Compound; Space group; System; Theory; Result; lab value
Fe2Ir; I41/amd; -; r²SCAN; magnetic moment per atom 0.0 μB per atom; -
CoSnBr5F; P21, No. 4; -; r²SCAN; formation energy per atom -1.0 eV/atom; -
defect chalcopyrite CdIn2Te4; I-4, No. 82; -; HSEsol; atomic volume 35 Å³ per atom; volume 34.10 Å³/atom (diffraction)
CsAuI2; I41/amd; -; r²SCAN; "density 5.05 g/cm³; energy above the convex hull of competing phases 116 meV atom⁻¹; crystal binding energy relative to isolated atoms 2.50 eV/atom"; -
Rb2MnBr5 (rubidium manganese bromide); P4/mmm, No. 123; -; r2SCAN+U; "largest local moment 4.01 μB; saturation magnetisation μ_0M_s 0.00 T; energy by which FM order is favored over the best competing order -8 meV per magnetic atom"; -
Li2OsVO6 (lithium osmium vanadium oxide); R3, No. 146; -; r²SCAN; atomic volume 10 Å³ per atom; -
CrB-type NbB; Cmcm; -; r²SCAN; "G-modulus 210.1 GPa; elastic modulus (E) 502 GPa"; -
CuIn2AsSe2; I-4m2, No. 119; -; r2SCAN+rVV10; magnetic moment per atom 0.0 μB per atom; -
UZn3P3; P63/mmc; -; GGA-PBE; formation energy per atom -0.4 eV/atom; -
Sr5Ni2Fe2O11 (strontium nickel iron oxide); I4/mmm, No. 139; -; r2SCAN+U; magnetic moment per atom 0.0 μB per atom; -
Na2PdC2 (sodium palladium carbide); Pnnm, No. 58; -; r²SCAN; formation energy per atom 0.0 eV/atom; -
ZnMnSn2O6 (zinc manganese tin oxide); R3, No. 146; -; r2SCAN+U; formation energy per atom -1.9 eV/atom; -
KNa4CuO3 (potassium sodium copper oxide); P4mm, No. 99; -; HSE; calculated Eg 3.3 eV; -
Sc-Pt-Zn compound ScPtZn; Cmcm, No. 63; -; GGA-PBE; B0 121 GPa; -
bridgmanite (MgSiO3); -; -; r²SCAN; ε∞ (r2SCAN) 3.18; MgSiO3 (Pbca): electronic permittivity 2.66 (along c, 60 K, polarised infrared reflectance)
NaLiIn2Po4; I-4, No. 82; -; r2SCAN+rVV10; atomic volume 38 Å³ per atom; -
Cs-Li-Bi compound CsLi2Bi; Fm-3m, No. 225; -; HSE; calculated minimum direct band gap 1.09 eV; -
MgBe2BP2O8(PO4); C2; -; HSE; atomic volume 11 Å³ per atom; -
Li3Ni2RuO6 (lithium nickel ruthenium oxide); C2/m, No. 12; -; r2SCAN+U; "largest local moment 1.64 μB; saturation magnetisation μ_0M_s 0.00 T"; -
γ-LiBO2; -; -; GGA-PBEsol; atomic volume 7 Å³ per atom; LiBO2 (P21/c): volume 9.26 Å³/atom (diffraction)
WCrSi (tungsten chromium silicide); Cmcm, No. 63; spin-restricted; r²SCAN; calculated Eg 0.0 eV; -
HgCl (mercury chloride); P21/c, No. 14; -; HSE; calculated minimum direct band gap 3.52 eV; -
PtGaSe3 (platinum gallium selenide); P3m1, No. 156; -; r2SCAN+rVV10; magnetic moment per atom 0.0 μB per atom; -
GdReO4Br2; I-4m2, No. 119; -; r2SCAN+rVV10; magnetic moment per atom 0.0 μB per atom; -